First-principles data

ZrNbO4 [I41md] by DFT-r2SCAN → V/N 12.4 A^3/atom
Ti₃SBr₇ [P3m1] by r²SCAN+U+rVV10 → V/N 26.6 A^3/atom
ordered Cd₀.₅Zn₀.₅Te [Cm] by r²SCAN+rVV10 → V/N 31.2 A^3/atom
cobalt chromium oxide (Co₃CrO₈) [C2/m] by r²SCAN+U+rVV10 → V/N 10.1 A^3/atom
orthorhombic ε-gallium sesquioxide by DFT-r2SCAN → V/N 10.2 A^3/atom [lab value: Ga2O3 (C2/m): volume 10.44 Å³/atom (273 K, diffraction)]
CuAlₓGa₁₋ₓS₂ (x = 0.75) [I-42d], disordered solid solution by DFT-r2SCAN → V/N 18.4 A^3/atom
Sr(GdₓY₁₋ₓ)₂O₄ (x = 0.625) [Pnma], disordered solid solution by DFT-r2SCAN → V/N 14.9 A^3/atom
PbₓIr₁₋ₓO₂ (x = 0.5) [P4₂/mnm], disordered solid solution by DFT-r2SCAN → V/N 12.4 A^3/atom
ZnO₁₋ₓTeₓ (x = 0.062) [P6₃mc], disordered solid solution by DFT-r2SCAN → V/N 12.5 A^3/atom
SiP (silicon monophosphide) [C2/m] by r²SCAN+rVV10 → V/N 20.7 A^3/atom [lab value: SiP (Cmc21): volume 20.64 Å³/atom (293 K, diffraction)]
InₓAl₁₋ₓSb (x = 0.111) [F-43m], disordered solid solution by r²SCAN+rVV10 → V/N 29.7 A^3/atom
Hf₂.₅Sc₂.₅Ge₄ [Pnma], disordered solid solution by DFT-r2SCAN → V/N 19.1 A^3/atom
FeCr2Te4 [C2/m] by DFT-r2SCAN → V/N 24.4 A^3/atom
Ni0.5Fe0.5TiO3 [R-3], random alloy by r²SCAN+U → V/N 10.4 A^3/atom
Y4GeN3 [P63/mmc] by DFT-r2SCAN → V/N 16.9 A^3/atom
YO (yttrium(II) oxide) [P-3m1] by r²SCAN+rVV10 → V/N 18.7 A^3/atom
ZnₓMn₁₋ₓV₂O₄ (x = 0.5) [I4₁/a], disordered solid solution by r²SCAN+U → V/N 10.9 A^3/atom
La₂NiPt₀.₇₅Ti₀.₂₅O₆ [P2₁/c], disordered solid solution by r²SCAN+U → V/N 12.4 A^3/atom
ScₓHf₁₋ₓN (x = 0.233) [Fm-3m], disordered solid solution by DFT-r2SCAN (remark: Its Hf was calculated without spin, though such an ion may have a moment. In our three tests the state with spin was the lower, so these values may be a wrong state's) → V/N 11.5 A^3/atom
MgₓZn₁₋ₓSiP₂ (x = 0.75) [I-42d], disordered solid solution by DFT-r2SCAN → V/N 20.4 A^3/atom
Mn0.25Fe0.75SiO3 [P21/c], random alloy by r²SCAN+U → V/N 11.2 A^3/atom
AgIn(Te₁₋ₓSeₓ)₂ (x = 0.1) [I-42d], disordered solid solution by r²SCAN+rVV10 → V/N 32.8 A^3/atom
Ca6RhPt [Amm2] by r²SCAN+rVV10 → V/N 29.9 A^3/atom
NaH₂Cl [Cmcm] by r²SCAN+rVV10 → V/N 15.6 A^3/atom